Calculated properties

r²SCAN shifted to the HSE06 gap predicts that NaY3F10 (space group Fm-3m) has a RI (long-wavelength limit) of 1.49, a high-frequency dielectric constant ε∞ of 2.22, a refractive index at 589 nm of 1.50, an Abbe no. of 97, an absorption threshold for vertical transitions at α = 1 μm⁻¹ of 9.03 eV and a calculated energy difference ΔE (absorption onset minus band gap) of 0.33 eV. r²SCAN shifted to the HSE06 gap gives GdTiSbO6 (space group P312) a RI (long-wavelength limit) of 2.01, a high-frequency dielectric constant ε∞ of 4.06, a refractive index at 589 nm of 2.06, a Δn(λ → ∞) of 0.086, a birefringence (λ = 589 nm) of 0.093 and an Abbe no. of 31. r²SCAN+rVV10 shifted to the HSE06 gap predicts that Ba2HfZrSe6 (space group Fm-3m) has a RI (long-wavelength limit) of 3.13, a high-frequency dielectric constant ε∞ of 9.77, a refractive index at 589 nm of 3.41, an absorption threshold for vertical transitions at α = 1 μm⁻¹ of 1.26 eV, a calculated energy difference ΔE (absorption onset minus band gap) of 0.48 eV and an absorption threshold for vertical transitions at α = 10 μm⁻¹ of 1.71 eV. r²SCAN+rVV10 shifted to the HSE06 gap predicts that KUI6 (space group C2/m) has a RI (long-wavelength limit) of 2.17, a high-frequency dielectric constant ε∞ of 4.73, a refractive index at 589 nm of 2.49, a Δn(λ → ∞) of 0.047, a birefringence (λ = 589 nm) of 0.425 and an absorption threshold for vertical transitions at α = 1 μm⁻¹ of 1.83 eV. r²SCAN shifted to the HSE06 gap + SOC gives Ra2OAtF (space group C2/m) a RI (long-wavelength limit) of 1.92, a high-frequency dielectric constant ε∞ of 3.69, a refractive index at 589 nm of 1.98, a Δn(λ → ∞) of 0.038, a birefringence (λ = 589 nm) of 0.046 and an Abbe no. of 20. r²SCAN shifted to the HSE06 gap predicts that cadmium diphosphide (space group Pna2_1) has a RI (long-wavelength limit) of 2.89, a high-frequency dielectric constant ε∞ of 8.34, a refractive index at 589 nm of 3.25, a Δn(λ → ∞) of 0.079, a birefringence (λ = 589 nm) of 0.115 and an absorption threshold for vertical transitions at α = 1 μm⁻¹ of 2.48 eV. Measurements on CdP2 (P43212) find a refractive index of 3.281 (single crystal, at 632.8 nm, along c, 293 K). Measurements on CdP2 (tetragonal) find an electronic permittivity of 8.1 (single crystal, in the basal plane, 300 K, infrared reflectivity oscillator fit). r²SCAN+rVV10 shifted to the HSE06 gap gives La3N2Cl3 (space group Cmcm) a RI (long-wavelength limit) of 2.22, a high-frequency dielectric constant ε∞ of 4.93, a refractive index at 589 nm of 2.31, a Δn(λ → ∞) of 0.132, a birefringence (λ = 589 nm) of 0.159 and an absorption threshold for vertical transitions at α = 1 μm⁻¹ of 2.85 eV. r²SCAN+rVV10 shifted to the HSE06 gap predicts that RaHI (space group P4/nmm) has a RI (long-wavelength limit) of 2.02, a high-frequency dielectric constant ε∞ of 4.09, a refractive index at 589 nm of 2.08, a Δn(λ → ∞) of 0.004, a birefringence (λ = 589 nm) of 0.002 and an Abbe no. of 24. r²SCAN+rVV10 shifted to the HSE06 gap gives Rb2Tm2PuS6 (space group C2/m) a RI (long-wavelength limit) of 2.14, a high-frequency dielectric constant ε∞ of 4.59, a refractive index at 589 nm of 2.28, a Δn(λ → ∞) of 0.207, a birefringence (λ = 589 nm) of 0.322 and an absorption threshold for vertical transitions at α = 1 μm⁻¹ of 2.24 eV. r²SCAN shifted to the HSE06 gap predicts that AgSCN (space group C2/c) has a RI (long-wavelength limit) of 2.13, a high-frequency dielectric constant ε∞ of 4.53, a refractive index at 589 nm of 2.22, a Δn(λ → ∞) of 0.414, a birefringence (λ = 589 nm) of 0.471 and an Abbe no. of 17. r²SCAN shifted to the HSE06 gap predicts that CsKNa2Li12Si4O16 (space group I4/m) has a RI (long-wavelength limit) of 1.60, a high-frequency dielectric constant ε∞ of 2.57, a refractive index at 589 nm of 1.62, a Δn(λ → ∞) of 0.010, a birefringence (λ = 589 nm) of 0.011 and an Abbe no. of 66. r²SCAN+rVV10 shifted to the HSE06 gap predicts that (BBrCl2)(BBr3) (space group Pm) has a RI (long-wavelength limit) of 1.75, a high-frequency dielectric constant ε∞ of 3.05, a refractive index at 589 nm of 1.78, a Δn(λ → ∞) of 0.243, a birefringence (λ = 589 nm) of 0.266 and an Abbe no. of 34.